Formula  Symmetry  Case  Theory  Volume [Å³ per atom]  observed
Ni4B3 (nickel boride)  C2/c, No. 15  -  r2SCAN meta-GGA  8.3  volume 8.52 Å³/atom (diffraction)
PbSi3 (lead silicide)  P-4m2, No. 115  -  PET-OMat-S (machine-learned potential)  25.0  -
Ga2NSb  Cm, No. 8  -  PET-MAD-S 1.6 (machine-learned potential)  18.6  -
ScFeGe (scandium iron germanide)  P-62m, No. 189  under biaxial strain of +1% in the (10-10) plane  GGA-PBE  16.2  -
Sc2Co5B4 (scandium cobalt boride)  Pbam, No. 55  -  GGA-PBE  9.9  -
GaAlNAs  P3m1, No. 156  -  r2SCAN meta-GGA  16.5  -
cubic hafnium oxide  -  -  PW91  10.9  volume 11.15 Å³/atom (diffraction)
PtNiGeSi  Pm, No. 6  -  PET-OMat-S (machine-learned potential)  14.5  -
β-tin nitride  -  starting from the P63 structure  MACE-MPA-0 (machine-learned potential)  17.1  -
ordered Sr0.5Ca0.5PbSe3  I-42m, No. 121  -  MACE-MPA-0 (machine-learned potential)  32.1  -
rock-salt lithium hydride  -  under biaxial strain of +1% in the (001) plane  GGA-PBEsol  8.0  unstrained LiH (Fm-3m): volume 8.16 Å³/atom (diffraction)
Ag2MnOF4  Cmcm, No. 63  -  PBE+U  16.3  -